- magnesium peroxide (MgO2) (Pa-3, #205): HSE12s calculated bandgap energy 7.1 eV [lab value: MgO2 (Pa-3): optical gap = 4.41 eV (nanostructure, UV-Vis absorption)]